Computed values

formula & space group & functional & result & lab value \\
\hline
triclinic C$_{12}$H$_{8}$Cu$_{3}$N$_{14}$O$_{6}$ & P$\bar{1}$ & r²SCAN+rVV10 & μ$_{0M}$ 0.073 T & - \\
tetragonal Co$_{6}$Zn$_{2}$CN & P4/mmm & DFT (r2SCAN) & μ$_{0M}$ 0.73 T; electron spin polarisation at ε$_{F}$ -52 % & - \\
C12H12Br2CuN2 & C2/c & r²SCAN+rVV10 & μ$_{0M}$ 0.039 T & - \\
cubic Ac$_{2}$UNpN$_{6}$ & Fm$\bar{3}$m & DFT (r2SCAN) & μ$_{0M}$ 0.074 T & - \\
CaCu3Mn2Ru2O12 & C2/m & r²SCAN+U & μ$_{0M}$ 0.29 T; electron spin polarisation at ε$_{F}$ 100 % & - \\
cubic MoFe$_{4}$Rh & F$\bar{4}$3m & DFT (r2SCAN) & μ$_{0M}$ 1.40 T; electron spin polarisation at ε$_{F}$ -47 % & - \\
ThPuBr6 & R-3 & r²SCAN+U & μ$_{0M}$ 0.23 T & - \\
monoclinic VMnFe$_{4}$ & P2/c & DFT (r2SCAN) & μ$_{0M}$ 1.77 T; electron spin polarisation at ε$_{F}$ -7 % & - \\
rhombohedral VCo$_{2}$Ni & R$\bar{3}$m & DFT (r2SCAN) & μ$_{0M}$ 0.30 T; electron spin polarisation at ε$_{F}$ -37 % & - \\
V8Ga & Fmmm & DFT (r2SCAN) & μ$_{0M}$ 0.14 T; electron spin polarisation at ε$_{F}$ -12 % & - \\
monoclinic CrIrI$_{6}$ & C2 & r²SCAN+U+rVV10 & μ$_{0M}$ 0.13 T & - \\
Rb4Sc3PaSe8 & R-3m & r²SCAN+rVV10 & μ$_{0M}$ 0.046 T; electron spin polarisation at ε$_{F}$ 71 % & - \\
hexagonal Ba$_{5}$InAl$_{5}$ & P$\bar{6}$m2 & DFT (r2SCAN) & μ$_{0M}$ 0.028 T; electron spin polarisation at ε$_{F}$ -11 % & - \\
UH2Br2 & C2/m & r²SCAN+rVV10 & μ$_{0M}$ 0.26 T & - \\
trigonal Cs$_{2}$Cr(NO$_{3}$)$_{5}$ & P3$_{2}$21 & r²SCAN+U & μ$_{0M}$ 0.097 T & - \\
cubic BaSrCa$_{4}$ & F$\bar{4}$3m & DFT (r2SCAN) & μ$_{0M}$ 0.001 T; electron spin polarisation at ε$_{F}$ 26 % & - \\
monoclinic Rb$_{2}$CdU$_{2}$Se$_{6}$ & C2/m & r²SCAN+rVV10 & μ$_{0M}$ 0.13 T; electron spin polarisation at ε$_{F}$ 100 % & - \\
hexagonal Co$_{2}$TiSn & P6$_{3}$/mmc & DFT (r2SCAN) & μ$_{0M}$ 0.40 T; electron spin polarisation at ε$_{F}$ 98 % & Co2TiSn (Fm-3m): saturation moment per atom 0.48 μB \\
triclinic Cs$_{2}$RbV$_{3}$F$_{12}$ & P$\bar{1}$ & r²SCAN+U & μ$_{0M}$ 0.23 T & - \\
monoclinic Tl$_{3}$Ce$_{2}$NpSe$_{6}$ & C2/m & r²SCAN+rVV10 & μ$_{0M}$ 0.19 T & - \\
triclinic FeNi$_{3}$Pt & P$\bar{1}$ & DFT (r2SCAN) & μ$_{0M}$ 1.11 T; electron spin polarisation at ε$_{F}$ -66 % & - \\
triclinic C$_{30}$H$_{22}$Cl$_{2}$CuN$_{2}$O$_{12}$ & P$\bar{1}$ & r²SCAN+rVV10 & μ$_{0M}$ 0.017 T & - \\
trigonal Ba$_{2}$SrBiO$_{6}$ & P$\bar{3}$1c & DFT (r2SCAN) & μ$_{0M}$ 0.060 T; electron spin polarisation at ε$_{F}$ -100 % & - \\
CuMoTeO6 & P21212 & r²SCAN+U+rVV10 & μ$_{0M}$ 0.10 T & - \\